At the evGW0@r²SCAN level, ScGa<sub>2</sub>Al<sub>2</sub>N<sub>5</sub> in R3m (biaxial ε<sub>∥</sub> = -0.5%, (0001) plane) shows a calculated energy gap of 3.98 eV.
At the PBEsol level, TlCu<sub>2</sub>NbS<sub>4</sub> in Ama2 shows a calculated energy gap of 1.46 eV.
According to vdW-DF3-opt2, CsKH<sub>2</sub> in R3m has a calculated energy gap of 2.56 eV.
At the TM level, RbKTl<sub>2</sub>Au<sub>4</sub>Te<sub>4</sub> in C2/m shows a calculated energy gap of 0.00 eV.
According to r2SCAN, Zn<sub>2</sub>GeSiAs<sub>4</sub> in I-4 has a calculated energy gap of 0.99 eV.
At the r²SCAN0 level, MgPbC<sub>4</sub>N<sub>4</sub>S<sub>4</sub> in I-4 (at the lattice parameters of MgHgC<sub>4</sub>N<sub>4</sub>S<sub>4</sub>) shows a calculated energy gap of 4.33 eV.
According to r²SCAN+rVV10, SrZnSi<sub>2</sub>N<sub>4</sub> in I-4 (at the lattice parameters of CaZnSi<sub>2</sub>N<sub>4</sub>) has a calculated energy gap of 2.67 eV.
At the HSE06 level, MgHgSn2As3P in P1 (+0.75% biaxial strain in the (001) plane) shows a calculated energy gap of 0.62 eV.
At the PBEsol level, Ba<sub>4</sub>AlGa<sub>3</sub>O<sub>10</sub> in Fmm2 shows a calculated energy gap of 0.96 eV.
At the r²SCAN+SOC level, Hg<sub>3</sub>PbS<sub>3</sub>Te in Pmn2<sub>1</sub> shows a calculated energy gap of 0.86 eV.
According to GW (G₀W₀@PBE), Cd<sub>2</sub>AsP<sub>3</sub> in C2 has a calculated energy gap of 1.05 eV.
According to PBEsol+D3(BJ), Ruddlesden-Popper Ba2SnO4 in I4/mmm (+1.5% uniaxial strain along [100]) has a calculated energy gap of 2.67 eV.
At the r²SCANh+SOC level, Cd<sub>3</sub>Pb<sub>2</sub>STe<sub>4</sub> in R3m shows a calculated energy gap of 0.89 eV.
According to HSEsol, BaCuAg in Amm2 has a calculated energy gap of 0.00 eV.
In the lab, Hf3S5Se (alloy, P-3m1) shows a band gap of 1.73 eV (300 K, optical absorption edge). According to HSEsol, Hf<sub>3</sub>S<sub>5</sub>Se in Cm has a calculated energy gap of 1.60 eV.
According to PBEsol+DMFT, palladium monogermanide in P2<sub>1</sub>3 has a calculated energy gap of 0.00 eV.